Calculated properties

Q: What does HSEsol give for potassium titanium tantalum oxide (KTiTaO5) in Pnma?
A: The theoretical bandgap is 4.83 eV.

Q: What does r2SCAN give for the Mn-Al compound Mn2Al5 in P63/mmc (no spin)?
A: The theoretical bandgap is 0.00 eV.

Q: What does HSE06 give for manganese titanium oxide (Mn2Ti3O8) in C2/m?
A: The theoretical bandgap is 3.18 eV.

Q: What does HSE06 with spin-orbit coupling give for cadmium zinc selenide (CdZn3Se4) in P-43m?
A: The theoretical bandgap is 2.01 eV.
Experimentally, CdZn3Se4 (alloy, F-43m) has a band gap of 2.46 eV (film, 15 K, photoluminescence).

Q: What does r2SCAN give for iron nickel silicide (FeNiSi) in Pnma?
A: The theoretical bandgap is 0.00 eV.

Q: What does HSE06 give for Cu3TeS3Cl in R3m?
A: The theoretical bandgap is 1.87 eV.

Task: estimate the DD-r2SCANH with spin-orbit coupling result for Cd3Se2S in Cc.
Answer: theoretical bandgap 1.95 eV

Q: What does r2SCANh give for thallium copper molybdenum oxide (TlCu15Mo8O32) in C2?
A: The theoretical bandgap is 2.23 eV.

Task: estimate the r2SCAN+rVV10 result for potassium holmium telluride (KHoTe2) in R-3m (remark: 4f levels left out).
Answer: theoretical bandgap 1.61 eV

Q: What does r2SCAN give for Hf5Zr20(CN)C24 in I4 (no spin)?
A: The theoretical bandgap is 0.00 eV.

Task: estimate the r2SCAN result for iron aluminum arsenide (FeAl35As36) in P-3m1 (no spin).
Answer: theoretical bandgap 0.00 eV

Q: What does HSE06 give for Ca2Sn2O5Cl2 in I4/mmm?
A: The theoretical bandgap is 3.35 eV.

Task: estimate the HSE06 result for β-GaO2H.
Answer: theoretical bandgap 5.21 eV
In the lab, GaO2H (Pnma) shows a band gap of 4.9 eV (nanostructure, UV-vis absorption).

Q: What does r2SCAN give for zinc hafnium vanadium oxide (Zn16Hf15VO48) in P1?
A: The theoretical bandgap is 1.03 eV.

Task: estimate the HSE06 result for ZrHf2GeO8 in I-42m.
Answer: theoretical bandgap 6.01 eV

Q: What does G0W0 with spin-orbit coupling give for zinc beryllium telluride (ZnBeTe2) in P-4m2?
A: The theoretical bandgap is 2.65 eV.

Q: What does HSE06+D3 give for VSCl in C2/m?
A: The theoretical bandgap is 1.78 eV.

Task: estimate the r2SCAN+rVV10 result for magnesium mercury selenide (MgHg2Se3) in Imm2.
Answer: theoretical bandgap 0.49 eV

Task: estimate the HSE06 result for orthorhombic SiAs2 in Pbam.
Answer: theoretical bandgap 1.54 eV

Q: What does HSE06 give for CaMoO4 in C2/m?
A: The theoretical bandgap is 5.67 eV.
In experiments on CaMoO4 (I41/a), the band gap is 4.76 eV (single crystal, optical absorption edge).

Task: estimate the r2SCAN+D3 result for tantalum telluride (Ta2Te3) in C2/m.
Answer: theoretical bandgap 0.00 eV

Q: What does r2SCAN give for the Na-Ba-Pd compound Na3Ba9Pd2 in P-3m1?
A: The theoretical bandgap is 0.00 eV.

Q: What does HSE06 give for lithium hafnium tungsten oxide (Li2HfWO6) in R3?
A: The theoretical bandgap is 4.74 eV.

Task: estimate the G0W0 with spin-orbit coupling result for cubic Mg2Ge.
Answer: theoretical bandgap 0.68 eV
Experiment gives Mg2Ge (Fm-3m) a band gap of 0.57 eV.